{"compound": "B7Se3", "space_group": "C2/m", "system": "start: r²SCAN", "method": "G0W0@r²SCAN", "smallest direct energy gap from single-shot GW with r²SCAN orbitals and eigenvalues [eV]": 2.73, "G₀W₀/r²SCAN gap difference Eg(direct) − Eg(fundamental) [eV]": 0.17}
{"compound": "(HCl)(AsCl4)(Cl2)Cl", "space_group": "P-1", "system": "start: r²SCAN", "method": "G0W0@r²SCAN", "smallest direct energy gap from single-shot GW with r²SCAN orbitals and eigenvalues [eV]": 3.57, "G₀W₀/r²SCAN gap difference Eg(direct) − Eg(fundamental) [eV]": 0.04}
{"compound": "CsLiPtSe3", "space_group": "P2_1/m", "system": "start: r²SCAN", "method": "G0W0@r²SCAN", "smallest direct energy gap from single-shot GW with r²SCAN orbitals and eigenvalues [eV]": 1.84, "G₀W₀/r²SCAN gap difference Eg(direct) − Eg(fundamental) [eV]": 0.33}
{"compound": "BiAsO4", "space_group": "I4_1/a", "system": "start: r²SCAN", "method": "G0W0@r²SCAN", "smallest direct energy gap from single-shot GW with r²SCAN orbitals and eigenvalues [eV]": 4.92, "G₀W₀/r²SCAN gap difference Eg(direct) − Eg(fundamental) [eV]": 0.12}
{"compound": "BaGa2SnSe6", "space_group": "P1", "method": "G0W0@r²SCAN", "smallest direct energy gap from single-shot GW with r²SCAN orbitals and eigenvalues [eV]": 2.88, "G₀W₀/r²SCAN gap difference Eg(direct) − Eg(fundamental) [eV]": 0.00, "expt.": "BaGa2SnSe6 (trigonal, R3): band gap 1.95 eV"}
{"compound": "KY5Ag4O10", "space_group": "R-3m", "method": "G0W0@r²SCAN", "smallest direct energy gap from single-shot GW with r²SCAN orbitals and eigenvalues [eV]": 4.96, "G₀W₀/r²SCAN gap difference Eg(direct) − Eg(fundamental) [eV]": 0.45}
{"compound": "Li3RhO3", "space_group": "P1", "system": "start: r²SCAN", "method": "G0W0@r²SCAN", "smallest direct energy gap from single-shot GW with r²SCAN orbitals and eigenvalues [eV]": 3.68, "G₀W₀/r²SCAN gap difference Eg(direct) − Eg(fundamental) [eV]": 0.14}
{"compound": "rock-salt NaCl", "space_group": "Fm-3m", "system": "start: r²SCAN", "method": "G0W0@r²SCAN", "smallest direct energy gap from single-shot GW with r²SCAN orbitals and eigenvalues [eV]": 8.71, "G₀W₀/r²SCAN gap difference Eg(direct) − Eg(fundamental) [eV]": 0.00, "expt.": "band gap 8.97 eV"}
{"compound": "LiHSO4", "space_group": "P1", "method": "G0W0@r²SCAN", "smallest direct energy gap from single-shot GW with r²SCAN orbitals and eigenvalues [eV]": 10.25, "G₀W₀/r²SCAN gap difference Eg(direct) − Eg(fundamental) [eV]": 0.47}
{"compound": "ZnS2O7", "space_group": "P-1", "method": "G0W0@r²SCAN", "smallest direct energy gap from single-shot GW with r²SCAN orbitals and eigenvalues [eV]": 8.79, "G₀W₀/r²SCAN gap difference Eg(direct) − Eg(fundamental) [eV]": 0.02}
{"compound": "ZrSnSe3", "space_group": "Pnma", "system": "start: r²SCAN", "method": "G0W0@r²SCAN", "smallest direct energy gap from single-shot GW with r²SCAN orbitals and eigenvalues [eV]": 1.43, "G₀W₀/r²SCAN gap difference Eg(direct) − Eg(fundamental) [eV]": 0.00, "expt.": "band gap 1.0 eV (orthorhombic needle-like phase, single crystal, 300 K, spectroscopic ellipsometry)"}
{"compound": "Hf3TeSe2S3", "space_group": "Cm", "system": "start: r²SCAN", "method": "G0W0@r²SCAN", "smallest direct energy gap from single-shot GW with r²SCAN orbitals and eigenvalues [eV]": 2.15, "G₀W₀/r²SCAN gap difference Eg(direct) − Eg(fundamental) [eV]": 0.54}
{"compound": "cubic perovskite BaHfS3", "method": "G0W0@r²SCAN", "smallest direct energy gap from single-shot GW with r²SCAN orbitals and eigenvalues [eV]": 2.22, "G₀W₀/r²SCAN gap difference Eg(direct) − Eg(fundamental) [eV]": 0.43}
{"compound": "La2SnO2S3", "space_group": "Cmc2_1", "method": "G0W0@r²SCAN", "smallest direct energy gap from single-shot GW with r²SCAN orbitals and eigenvalues [eV]": 3.24, "G₀W₀/r²SCAN gap difference Eg(direct) − Eg(fundamental) [eV]": 0.00}
{"compound": "RbLiSiP2", "space_group": "P4_222", "method": "G0W0@r²SCAN", "smallest direct energy gap from single-shot GW with r²SCAN orbitals and eigenvalues [eV]": 2.84, "G₀W₀/r²SCAN gap difference Eg(direct) − Eg(fundamental) [eV]": 0.34}
{"compound": "Cs2Se3", "space_group": "Cmc2_1", "method": "G0W0@r²SCAN", "smallest direct energy gap from single-shot GW with r²SCAN orbitals and eigenvalues [eV]": 2.34, "G₀W₀/r²SCAN gap difference Eg(direct) − Eg(fundamental) [eV]": 0.06}
{"compound": "In2Se3", "space_group": "Cc", "method": "G0W0@r²SCAN", "smallest direct energy gap from single-shot GW with r²SCAN orbitals and eigenvalues [eV]": 1.81, "G₀W₀/r²SCAN gap difference Eg(direct) − Eg(fundamental) [eV]": 0.00, "expt.": "In2Se3 (phase not stated): smallest direct gap 1.42 eV (direct)"}
{"compound": "RbAgC2", "space_group": "P4/mmm", "system": "start: r²SCAN", "method": "G0W0@r²SCAN", "smallest direct energy gap from single-shot GW with r²SCAN orbitals and eigenvalues [eV]": 4.83, "G₀W₀/r²SCAN gap difference Eg(direct) − Eg(fundamental) [eV]": 0.24}
{"compound": "NaNbCl6", "space_group": "R3", "system": "start: r²SCAN", "method": "G0W0@r²SCAN", "smallest direct energy gap from single-shot GW with r²SCAN orbitals and eigenvalues [eV]": 4.50, "G₀W₀/r²SCAN gap difference Eg(direct) − Eg(fundamental) [eV]": 0.00}
{"compound": "BPO4", "space_group": "C222_1", "method": "G0W0@r²SCAN", "smallest direct energy gap from single-shot GW with r²SCAN orbitals and eigenvalues [eV]": 10.69, "G₀W₀/r²SCAN gap difference Eg(direct) − Eg(fundamental) [eV]": 0.00}
{"compound": "spinel Y2CdSe4", "method": "G0W0@r²SCAN", "smallest direct energy gap from single-shot GW with r²SCAN orbitals and eigenvalues [eV]": 2.02, "G₀W₀/r²SCAN gap difference Eg(direct) − Eg(fundamental) [eV]": 0.00}
{"compound": "NaClO4·H2O", "space_group": "Pna21", "system": "start: r²SCAN", "method": "G0W0@r²SCAN", "smallest direct energy gap from single-shot GW with r²SCAN orbitals and eigenvalues [eV]": 10.04, "G₀W₀/r²SCAN gap difference Eg(direct) − Eg(fundamental) [eV]": 0.02}
{"compound": "Ca2BeP2", "space_group": "Ibam", "system": "start: r²SCAN", "method": "G0W0@r²SCAN", "smallest direct energy gap from single-shot GW with r²SCAN orbitals and eigenvalues [eV]": 2.20, "G₀W₀/r²SCAN gap difference Eg(direct) − Eg(fundamental) [eV]": 0.30}
{"compound": "LuYAl2O6", "space_group": "Pmn21", "method": "G0W0@r²SCAN", "smallest direct energy gap from single-shot GW with r²SCAN orbitals and eigenvalues [eV]": 8.75, "G₀W₀/r²SCAN gap difference Eg(direct) − Eg(fundamental) [eV]": 0.05}